First-principles data

Crystal & Symmetry & System & Method & Result & expt. \\
\hline
LaIn3 & Pm-3m & (111) surface & r²SCAN+rVV10 & surface formation energy 0.91 J/m² & - \\
Ca5Bi3 & P63/mcm & - & r²SCAN & E$_{f}$ -1.03 eV per atom & - \\
Y$_{5}$Th$_{3}$Rh$_{8}$ & Pm-3m & - & r²SCAN+rVV10 & E$_{f}$ -0.82 eV per atom & - \\
TiNI & R-3m & - & r²SCAN+D4 & mean atomic volume 18.6 Å³ per atom & TiNI (Pmmn): volume 20.68 Å³/atom (diffraction) \\
Sc$_{2}$ZrNbN$_{4}$ & P4/mmm & - & r²SCAN & volumetric mass density 6.07 g/cm^3; formation energy with respect to competing phases 94 meV atom⁻¹; cohesive energy of the solid 6.81 eV per atom; density of states at the Fermi level 0.30 per eV per atom & - \\
AcCuPb & P6$_{3}$/mmc & - & r²SCAN & mean atomic volume 28.2 Å³ per atom & - \\
PtPbBi & F-43m & - & r²SCAN+rVV10 & net magnetization 0.00 μ_B/atom & - \\
NaTlF4 & I41/amd & - & r²SCAN & volumetric mass density 6.53 g/cm^3; formation energy with respect to competing phases -22 meV atom⁻¹; cohesive energy of the solid 3.47 eV per atom & - \\
BaRuGe & P4/nmm & (001) face & GGA-PBE & surface formation energy 0.12 J/m² & - \\
Ba$_{2}$Sc$_{2}$O$_{5}$ & Ima2 & - & r²SCAN & net magnetization 0.00 μ_B/atom & - \\
K$_{2}$Pd$_{3}$As & P6$_{3}$/mmc & (0001) face, another cut & r²SCAN & surface formation energy 0.34 J/m² & - \\
Zn$_{2}$SnS$_{4}$ & I-42m & - & r²SCAN+rVV10 & volumetric mass density 4.07 g/cm^3; cohesive energy of the solid 3.46 eV per atom & - \\
fourfold-coordinated vacancy adjacent to Sc and Mg in Y$_{2}$O$_{3}$ at Δμ(O) = −2 eV & - & - & HSE06 & thermal trap depth of the first electron 1.82 eV; effective correlation energy U 0.879 eV; E$_{binding}$ 1.89 eV & - \\
Sc3TaN4 & Pm-3m & - & r²SCAN & net magnetization 0.00 μ_B/atom & - \\
RbKSiF6 & F-43m & - & an estimate of Eu²⁺'s light (r²SCAN+U ΔSCF and a learned potential's force constants) & estimated Eu²⁺ Stokes shift 0.15 eV; estimated Eu²⁺ emission bandwidth at 300 K 148 meV & - \\
Ca$_{2}$BiI & R-3m & H$_{\mathrm{i}}$ center & the study of a defect (r²SCAN+rVV10, against HSE06's band edges) & defect formation energy at mid-gap under the most favorable growth conditions 1.09 eV; H⁺ interstitial formation energy at the valence band edge 0.96 eV & - \\